PET-OMat-S+D3(BJ) (machine-learned potential) gives BiSbSTeSe (No. 8) (+2% biaxial strain in the (100) plane) a volume of 28.8 Å³/atom.
r2SCAN meta-GGA predicts that Ru2LaGeP (No. 107) has a volume of 17.9 Å³/atom.
r2SCAN meta-GGA gives AlNiRuNb (No. 119) a volume of 14.0 Å³/atom.
PET-MAD-S 1.6+D3(BJ) (machine-learned potential) predicts that In2MgGeN4 (No. 121) has a volume of 13.5 Å³/atom.
GGA-PBEsol predicts that CoIrW2 (No. 139) has a volume of 13.8 Å³/atom.
HSE06 hybrid DFT gives CuAgSrSi2 (No. 119) a volume of 19.0 Å³/atom.
r2SCAN+rVV10 predicts that Ni5Zr (No. 65) has a volume of 11.9 Å³/atom.
r2SCAN+D3(BJ) predicts that SrIn2Se4 (I422) has a volume of 28.9 Å³/atom.
r2SCAN meta-GGA predicts that VPtO4 (I41md) (remark: not the ground state) has a volume of 10.3 Å³/atom.
HSE06 hybrid DFT gives Zn2BeMgTe4 (No. 160) a volume of 28.4 Å³/atom.
PET-OMat-S (machine-learned potential) predicts that InTlKBr3 (No. 44) has a volume of 38.1 Å³/atom.
MACE-MPA-0 (machine-learned potential) gives HgLaAsO (No. 129) a volume of 20.4 Å³/atom.
r2SCAN meta-GGA predicts that AlIn2N3 (No. 156) (at 5 GPa) has a volume of 13.4 Å³/atom.
optB86b-vdW predicts that W3TiC4 (Cmmm) has a volume of 10.3 Å³/atom.
SevenNet-0 (machine-learned potential) gives Ga3Ni2Co (No. 123) (at 4 GPa) a volume of 11.9 Å³/atom.
HSE06 hybrid DFT gives WMo5Nb4Ta2 (No. 8) a volume of 16.5 Å³/atom.
SOGGA gives tetragonal perovskite barium titanate (-1.6% biaxial strain in the (110) plane) a volume of 12.3 Å³/atom. As measured, unstrained BaTiO3 (P4mm) has a volume of 12.86 Å³/atom (diffraction).
HSE06 hybrid DFT gives Ge3Si (No. 51) a volume of 22.1 Å³/atom.
r2SCAN meta-GGA gives CdCa4SrSe6 (No. 12) (-2.4% biaxial strain in the (010) plane) a volume of 25.6 Å³/atom.
HSE06 hybrid DFT gives IrAgK2Cl6 (No. 164) (+0.5% uniaxial strain along [1-100]) a volume of 29.1 Å³/atom.
OFR2 predicts that ZrMo2CN2 (No. 156) has a volume of 10.8 Å³/atom.
DFT-LDA predicts that SiGe (No. 187) has a volume of 20.6 Å³/atom.
PET-OMat-S (machine-learned potential) predicts that SnSrS2 (No. 6) has a volume of 27.3 Å³/atom.
PET-OMAD-S (machine-learned potential) predicts that InGaTe (P3m1) (+2% uniaxial strain along [0001]) has a volume of 26.5 Å³/atom.